First-principles data

| compound | space group | system | theory | net spin moment [Bohr magnetons per atom] | experimental value |
|---|---|---|---|---|---|
| monoclinic Mn3HgS3Se | Pm | - | PBEsol | 1.9 | - |
| rhombohedral NiAu | R-3m | -2% biaxial strain in the (0001) plane | PBE | 0.2 | - |
| AgCdVO4 | Pnma | - | r2SCAN | 0.0 | - |
| trigonal V2Mo2SSe7 | P3m1 | - | rev-vdW-DF2 | 0.1 | - |
| tetragonal Mn2AuIn | P4/mmm | -2% biaxial strain in the (110) plane | PBE | 0.0 | - |
| tetragonal Na2VGeO5 | P4/nmm | - | r2SCAN | 0.1 | - |
| TiNbVN3 | C2 | - | PBE | 0.1 | - |
| orthorhombic FeNi7 | Cmmm | +2.4% uniaxial strain along [001] | PBEsol | 0.9 | - |
| hexagonal CsTiBr3 | P6_3/mmc | +3% uniaxial strain along [1-100], other dimensions held | PBE | 0.3 | - |
| ZnFe2Al2O7 | C2/c | - | r2SCAN | 0.0 | - |
| calcite-type cobaltous carbonate | - | - | LDA+U | 0.0 | - |
| full-Heusler Co2FeAl | - | +1.5% uniaxial strain along [001], other dimensions held | PBE | 1.2 | unstrained Co2FeAl (Fm-3m): saturation moment per atom 1.35 μB (polycrystal, 4.2 K, SQUID magnetometry) |